Calculated properties

We ran HSE06 on the (11-20) surface plane of Sr<sub>2</sub>ScBiO<sub>6</sub> in R-3 (d<sub>slab</sub> = 11.6 Å) and found that its calculated energy band gap is 2.9 eV. When vanadium on the titanium site in Ti<sub>2</sub>WGe<sub>2</sub> in P4/mbm (1 out of 12) is calculated with r2SCAN, the DOS near E<sub>F</sub> (about ±0.4 eV) is 0.453 states/eV per atom. When tin on the silicon site (SnSi) (6-fold site) in Fe<sub>3</sub>Al<sub>2</sub>Si<sub>3</sub> in P-1 (1 out of 12) is calculated with OFR2, the calculated largest energy gap near the Fermi level is 0.240 eV and the calculated highest occupied to lowest unoccupied eigenvalue gap is 0.240 eV. As measured, undoped Fe3Al2Si3 (P-1) has a band gap of 0.18 eV (polycrystal, Arrhenius plot of resistivity). When Au<sub>3</sub>SnBi<sub>3</sub> in R-3 is calculated with LDA, the DOS near E<sub>F</sub> (about ±0.4 eV) is 0.466 states/eV per atom. When the (001) surface plane of Sc<sub>2</sub>As in P4/nmm (d<sub>slab</sub> = 22.3 Å) is calculated with r2SCAN, the DOS near E<sub>F</sub> (about ±0.2 eV) is 0.856 states/eV per atom. We ran r²SCAN+D3(BJ)-ATM on CuZn<sub>3</sub>Ga in Cmcm (remark: doubtful: it includes the strain energy of another functional's geometry) and found that its E<sub>f</sub> is 0.0 eV per atom. When titanium on the gallium site (TiGa) in wurtzite GaP in P6<sub>3</sub>mc (1 out of 18) is calculated with BLYP, the calculated largest energy gap near the Fermi level is 0.769 eV and the calculated highest occupied to lowest unoccupied eigenvalue gap is 0.000 eV. Experimentally, GaP (P63mc) has a band gap of 2.19 eV (nanostructure, film, 10 K, photoluminescence excitation). We ran BEEF-vdW on Zr substituting for Ta (next to 7 Mo and 7 Ta) in Ta3Mo2 in R-3m (1 in 21) and found that its DOS near E<sub>F</sub> (about ±0.4 eV) is 0.798 states/eV per atom. We ran r2SCAN on TiTaW<sub>14</sub> in Cmmm and found that its unit-cell edge length a is 6.336 angstrom, its b is 8.991 angstrom and its unit-cell parameter c is 8.972 angstrom. We ran MVS on Sr<sub>2</sub>Ti<sub>2</sub>As<sub>2</sub>OF<sub>2</sub> in I4/mmm and found that its DOS near E<sub>F</sub> (about ±0.4 eV) is 0.350 states/eV per atom. When Hf<sub>3</sub>ZrSe<sub>5</sub>Te<sub>3</sub> in Cm is calculated with PET-MAD-S 1.6+D3(BJ) (machine-learned potential), the compression modulus is 30 GPa. When the (11-20) surface plane of Y<sub>3</sub>Sb<sub>2</sub>Se in P-3m1 (d<sub>slab</sub> = 4.2 Å) is calculated with PBEsol, the E<sub>surf</sub> is 1.0 J m⁻². We ran PET-OMat-S (machine-learned potential) on a neutral missing nickel atom (VNi) (site 2 of 2) in Ni<sub>6</sub>InSn in P-6m2 (relative to the pure elements, supercell of 24 atoms) and found that its formation energy is 0.8 eV. When NbV<sub>2</sub> in P6<sub>3</sub>/mmc is calculated with MACE-MPA-0 (machine-learned potential), the compression modulus is 184 GPa. When Zr<sub>3</sub>N<sub>2</sub>S in P6<sub>3</sub>/mmc is calculated with rMS-RPBEl, the DOS near E<sub>F</sub> (about ±0.4 eV) is 0.287 states/eV per atom. When bismuth on the arsenic site (BiAs) in Ga<sub>3</sub>PAsSb in P-4m2 (1 out of 4) is calculated with r2SCAN, the unit-cell edge length a is 4.108 angstrom, the unit-cell parameter c is 17.39 angstrom, the mean dopant–neighbour distance over the 4 closest atoms is 2.660 angstrom and the atomic volume change ΔΩ/Ω<sub>0</sub> is 2.861 %. When Fe2Pt3Ni4 in C2/m is calculated with PBEsol, the compression modulus is 234 GPa. When zinc on the calcium site (ZnCa) in CaCrF<sub>6</sub> in R-3 (1 out of 4) is calculated with r2SCAN, the ΔE<sub>sub</sub> is 5.3 eV. When a (001)-cut slab of CsF<sub>2</sub> (about 11 Å thick, with chlorine in place of the outermost fluorine) is calculated with PBEsol, the mean nearest-neighbor separation is 2.414 angstrom and the distance between the outermost atomic planes is 11.99 angstrom. We ran PBEsol on MgZrZn<sub>2</sub> in Fm-3m and found that its V/N is 17 Å³/atom. We ran r²SCAN+rVV10 on the (010) surface plane of YTaN<sub>2</sub>O in Pmc2<sub>1</sub> (d<sub>slab</sub> = 10.9 Å) and found that its conduction band minimum below the vacuum level is 2.8 eV. When aluminum on the gallium site (AlGa) in Gd<sub>3</sub>GaO in C222 (1 out of 6) is calculated with PBEsol, the unit-cell edge length a is 6.648 angstrom, the b is 6.652 angstrom, the unit-cell parameter c is 4.701 angstrom, the mean dopant–neighbour distance over the 12 closest atoms is 3.330 angstrom and the atomic volume change ΔΩ/Ω<sub>0</sub> is 0.312 %. We ran PBEsol on a neutral missing rhodium atom (VRh) (next to 2 Co and 10 Rh) in Rh<sub>7</sub>Co<sub>2</sub> in P-31m (supercell size: 27 atoms) (remark: not the ground state) and found that its DOS near E<sub>F</sub> (about ±0.4 eV) is 1.524 states/eV per atom, its near-E<sub>F</sub> spin polarization is -2.09 %, its net spin magnetic moment per cell is 12.82 Bohr magnetons and its largest atomic spin magnetic moment is 1.805 Bohr magnetons. We ran HISS on the (11-20) surface plane of InGaF<sub>6</sub> in R-3 (d<sub>slab</sub> = 5.2 Å) and found that its calculated energy band gap is 7.3 eV. When a neutral Cr-on-Au antisite (site 2 of 3) in CrAu3 in I4/mmm (32-atom cell) is calculated with r2SCAN, the average displacement of first-nearest-neighbor atoms away from the defect site is -0.009 angstrom and the maximum change in position of a host atom is 0.102 angstrom. When strontium on the calcium site (SrCa) in Ca<sub>2</sub>RhAl<sub>3</sub> in R-3m (1 out of 8) is calculated with HSE06 (remark: doubtful: it includes the strain energy of another functional's geometry), the ΔE<sub>sub</sub> is 0.6 eV. When the (100) surface plane of WAg in Cmme (d<sub>slab</sub> = 9.4 Å) is calculated with v2-sregTM, the DOS near E<sub>F</sub> (about ±0.2 eV) is 0.589 states/eV per atom. We ran HSE12 on Pb<sub>4</sub>STe<sub>2</sub>Se in C2/m (remark: doubtful: it includes the strain energy of another functional's geometry) and found that its mixing enthalpy with respect to R-3m Pb<sub>4</sub>SSe<sub>3</sub> and R-3m Pb<sub>4</sub>STe<sub>3</sub> is 4.589 meV per atom. When a neutral missing copper atom (VCu) in CuIn<sub>2</sub> in I4<sub>1</sub>/acd (supercell size: 24 atoms) is calculated with r2SCAN, the average displacement of first-nearest-neighbor atoms away from the defect site is -0.044 angstrom and the maximum change in position of a host atom is 0.101 angstrom. We ran vdW-DF-C09 on platinum on the nickel site (PtNi) (site 3 of 3) in PdNi<sub>5</sub> in P-3m1 (20% Pt substitution) and found that its DOS near E<sub>F</sub> (about ±0.4 eV) is 1.514 states/eV per atom, its near-E<sub>F</sub> spin polarization is -56.02 %, its net spin magnetic moment per cell is 3.156 Bohr magnetons and its largest atomic spin magnetic moment is 0.730 Bohr magnetons. When Pd<sub>2</sub>CuIn<sub>4</sub> in R-3m is calculated with PBEsol, the lowest q = 0 optical phonon frequency ν<sub>opt</sub> (minus sign if imaginary) is 64.93 cm^-1. When a neutral missing antimony atom (VSb) (3-fold site) in Ca<sub>3</sub>Cu<sub>2</sub>Mn<sub>2</sub>Sb<sub>4</sub> in P-3m1 (supercell size: 33 atoms) is calculated with HSE06, the DOS near E<sub>F</sub> (about ±0.4 eV) is 0.206 states/eV per atom, the near-E<sub>F</sub> spin polarization is -0.63 %, the net spin magnetic moment per cell is 0.127 Bohr magnetons and the largest atomic spin magnetic moment is 4.381 Bohr magnetons.